Formula, Space group, experimental value, Theory, Cell volume per atom [A^3/atom]
CsKNa2Te2, P21/m, -, r2SCAN meta-GGA, 38
monoclinic AgCdPS₄, C2, -, r2SCAN meta-GGA, 24
orthorhombic NpI₃ (neptunium(III) iodide), Cmcm, -, rVV10, 38
iodargyrite (silver(I) iodide), -, volume = 34.03 Å³/atom (diffraction), MACE-MPA-0+D3(BJ) (machine-learned potential), 34
monoclinic Fe₃Co₂Pt₄, C2/m, -, EAM (force field), 13
tetragonal Ba₂MgS₂I₂, I4/mmm, -, r2SCAN meta-GGA, 32
orthorhombic Ti₃AlCu₁₂, Fmm2, -, r2SCAN meta-GGA, 13
IrCo5, Cm, -, DFT (PBEsol), 11
RhCo2Ni2Al5, P4/mmm, -, DFT (PBEsol), 12
tetragonal PdTeI, P4₂/mmc, -, r2SCAN meta-GGA, 31
Rh5NiAl6, Immm, -, DFT (PBEsol), 13
Ta3TiV4Si4, I4mm, -, DFT (PBEsol), 14
YNi2B2C, I4/mmm, -, r2SCAN meta-GGA, 11
tetragonal Rb₂HgGeSe₄, I-42m, -, PET-OMat-S (machine-learned potential), 32
hexagonal ZrAuGa, P-6m2, -, DFT (PBEsol), 18
hexagonal ordered Na₀.₅Li₀.₅O, P-6m2, -, OFR2, 11
rhombohedral Na₂TeI₆, R-3, -, HSE06+D3, 40
tetragonal SrIrCoB₂, I-4m2, -, PET-OMat-S (machine-learned potential), 15
tetragonal CuSn₄, P4/nbm, -, PET-OMat-S (machine-learned potential), 24
tetragonal TaNi₂Zn, P4/mmm, -, r2SCAN meta-GGA, 13
orthorhombic platinum monosilicide, Pnma, volume = 14.95 Å³/atom (diffraction), r2SCAN meta-GGA, 15
tetragonal NbIr₄Al₅, P4/mmm, -, r2SCAN meta-GGA, 14
monoclinic Cd₃Al₂GaBi₃Te₃, Cm, -, r2SCAN meta-GGA, 34
Mg2NiBr6, C2/m, -, PET-OMat-S+D3(BJ) (machine-learned potential), 25
monoclinic Cu₃Pd₅Sn₃, Cm, -, DFT (PBEsol), 15
tetragonal AgCu₅, P4/mmm, -, SevenNet-0 (machine-learned potential), 13
V2Ir3Al, P4/mmm, -, SevenNet-0 (machine-learned potential), 14
Sc2AgGa, P4/mmm, -, PET-OMAD-S (machine-learned potential), 19
cubic TaPtSi, F-43m, -, PET-OMat-S (machine-learned potential), 18
Mo3N2, R-3m, -, SevenNet-0 (machine-learned potential), 11
Cd2HgZnTe4, Amm2, -, PET-OMAD-S+D3(BJ) (machine-learned potential), 31
tetragonal Zr₄MnRh₃, P4/mmm, -, r2SCAN meta-GGA, 17